First-principles data

When CoPt3GeSi3 (Pm) (-2.4% biaxial strain in the (010) plane) is calculated with PBEsol, the volume is 14.0 Å³/atom.

In experiments on C3H6N8 (P-1), the volume is 8.57 Å³/atom (150 K, diffraction). We ran r2SCAN+D3(BJ)-ATM on C3H6N8 (P-1) and found that its volume is 8.4 Å³/atom.